Calculated properties

Calculations on FePtNi (P3m1, #156) with PBEsol yield an atomic volume of 12.6 Å^3/atom.
Calculations on a (010)-oriented surface of Ga$_3$P$_2$Sb (Imm2, #44) (18.2 Å film) with PBE yield an electron affinity χ of 4.04 eV.
With PBE+D4, we obtain for a neutral antimony antisite on the tellurium site (site 3 of 5) in BiSb$_3$SeTe$_5$ (Cm, #8) (30-atom cell, from the pure elements) (remark: doubtful: it includes the strain energy of another functional's geometry) a defect formation enthalpy ΔH$_f$ of 0.89 eV.
Calculations on a substitutional nickel impurity at the iron site in filled skutterudite LaFe$_4$P$_{12}$ (12.5% Ni) with optB88-vdW yield a N(E) within ~0.4 eV of E$_F$ of 0.045 states/eV per atom.
Calculations on neutral copper in an interstitial position in gamma-In$_2$Se$_3$ (P6$_1$, #169) (30-atom cell, Se-rich) with PET-MAD-S 1.6 (machine-learned potential) yield a defect formation enthalpy ΔH$_f$ of 0.05 eV.
Calculations on a (11-20)-oriented surface of BiSb (R3m, #160) (8.9 Å film) with LAK yield a VBM depth below vacuum of 4.34 eV.
Calculations on a neutral zinc self-interstitial in Mg$_3$ZnS$_4$ (Pm-3m, #221) (32-atom cell) with PBEsol yield a displacement d$_{max}$ of the most displaced host atom of 1.082 Å.
With LDA, we obtain for a (100) slab of HfTiSi$_2$ (about 7 Å thick (on the ordered crystal's own axes)) a N(E) within ~0.2 eV of E$_F$ of 0.605 states/eV per atom.
With PBE, we obtain for a substitutional mercury impurity at the gallium site (12-fold site) in In$_2$AlGa$_5$ (Fmmm, #69) (20% Hg) a unit cell dimension a of 6.289 Å, a lattice parameter b of 8.636 Å, an average distance from the dopant site to its 12 nearest neighbors of 3.103 Å and a ΔV/V (per-atom volumes) of 4.139 %.
Calculations on a (010)-oriented surface of AlH$_3$ (Pnnm, #58) (11.0 Å film) with HSE06+D3(BJ) yield a theoretical minimum direct band gap of 4.060 eV. Measurements on bulk AlH3 (R-3c) find an optical gap of 3.72 eV (powder, UV-vis diffuse reflectance absorption edge).
With PBE, we obtain for a (100)-oriented surface of MgTiO$_3$ (C2/m, #12) (6.3 Å film) an electron affinity χ of 3.60 eV.
With LDA, we obtain for a (11-20)-oriented surface of BeSnAs$_2$ (R3m, #160) (4.0 Å film) (remark: doubtful: it includes the strain energy of another functional's geometry) a surface energy σ of 0.66 J/m^2.
With WC, we obtain for FePt (R-3m, #166) a magnetic moment per atom of 1.60 μB/atom. Experimentally, FePt (L1_0, P4/mmm) has a saturation moment per atom of 1.7 μB (approximate value, magnetometry).
With PBE, we obtain for a (0001)-oriented surface of α-quartz SiO$_2$ (18.4 Å film) (remark: doubtful) a mean distance to the closest neighbouring atom of 1.622 Å.
Calculations on a substitutional silicon impurity at the aluminum site (site 2 of 3) in Ga$_4$Al$_3$As$_7$ (Cm, #8) (1 in 6) with PBE yield a unit cell dimension a of 17.69 Å, a lattice parameter b of 4.092 Å, a c-axis lattice parameter of 9.976 Å, an average distance from the dopant site to its 4 nearest neighbors of 2.449 Å and a ΔV/V (per-atom volumes) of 0.512 %.
With r2SCAN+D3(BJ), we obtain for a two-dimensional crystal of ZrTiSe$_4$ (P2/m, #10) (4 layers) a WF of 5.45 eV.
With PBE, we obtain for HfZrGe$_2$O$_8$ (Cm, #8) an effective mass of electrons of 0.55 m_0.
Calculations on a sheet of MoWReS5Se with LDA (remark: doubtful: it includes the strain energy of another functional's geometry) yield a ΔE$_f$ of -0.74 eV/atom.
With rev-vdW-DF2, we obtain for a neutral vacancy on the hafnium sublattice in HfNbCN (R3m, #160) (28-atom cell, from the pure elements) (remark: doubtful: it includes the strain energy of another functional's geometry) a defect formation enthalpy ΔH$_f$ of 4.38 eV.
Calculations on SrCd$_2$Sb$_2$ (P-3m1, #164) with PBEsol yield a unit cell dimension a of 4.708 Å, a c-axis lattice parameter of 7.731 Å, a mass per unit volume of 6.221 g cm⁻³, a mean distance to the closest neighbouring atom of 2.961 Å and a mean nearest-neighbour (NN) distance of strontium for a coordination number of 6 of 3.332 Å. When it is measured, a = 4.709, c = 7.822 Å (diffraction).
Calculations on a (100)-oriented surface of SnSi (I-4m2, #119) (8.0 Å film) with SevenNet-0 (machine-learned potential) yield a surface energy σ of 0.27 J/m^2.
With PBEsol, we obtain for B2 CoAl a unit cell dimension a of 2.830 Å, a mass per unit volume of 6.295 g cm⁻³, a mean distance to the closest neighbouring atom of 2.451 Å and a mean nearest-neighbour (NN) distance of aluminum for a coordination number of 8 of 2.451 Å. Experimentally, it has a = 2.855 Å (CsCl type) and a density of 6.04 g/cm³ (cubic, theoretical density).
With MACE-MPA-0 (machine-learned potential), we obtain for NaKCl2 (P4/mmm) an atomic volume of 28.6 Å^3/atom.
With HSEsol, we obtain for a (11-20)-oriented surface of InAl$_2$Sb$_3$ (P3m1, #156) (4.4 Å film) an electron affinity χ of 3.58 eV.
Calculations on a neutral phosphorus antisite on the arsenic site (next to 1 Al and 3 In) in In$_3$Al$_2$PAs$_4$ (Cm, #8) (30-atom cell) with rSCAN yield a theoretical width of the largest electronic gap close to E$_F$ of 0.964 eV and a theoretical energy of the lowest unoccupied state relative to the highest occupied state of 0.964 eV.
With PET-OMat-S+D3(BJ) (machine-learned potential), we obtain for CsRbK$_2$Se$_6$ (Cm, #8) a polycrystalline transverse sound velocity of 1.496 km/s and a Debye temperature (elastic) of 155.6 K.
With PBEsol, we obtain for Mg$_4$GaBi (R-3m, #166) a ΔE$_f$ of -0.16 eV/atom.
Calculations on a sheet of aluminium chloride with WC yield a theoretical band gap E$_g$ of 5.48 eV.
With PET-MAD-S 1.6+D3(BJ) (machine-learned potential), we obtain for Al$_3$GaPN$_3$ (P6$_3$mc, #186) a ΔE$_f$ of -1.07 eV/atom.
Calculations on a neutral vacancy on the indium sublattice in CdIn$_2$Se$_4$ (P-42m, #111) (28-atom cell) with r2SCAN yield a net spin magnetic moment per cell of 1 μB and a highest spin moment of any atom of 0.092 μB.
Calculations on a (001)-oriented surface of Hf$_3$C$_2$N (Immm, #71) (14.6 Å film) with PBE (remark: doubtful: it includes the strain energy of another functional's geometry) yield a surface energy σ of 4.11 J/m^2.
Calculations on a substitutional nitrogen impurity at the silicon site in Si$_3$C$_5$ (P-43m, #215) (1 in 12) with PBE yield a unit cell dimension a of 4.162 Å, an average distance from the dopant site to its 4 nearest neighbors of 1.640 Å and a ΔV/V (per-atom volumes) of -3.219 %.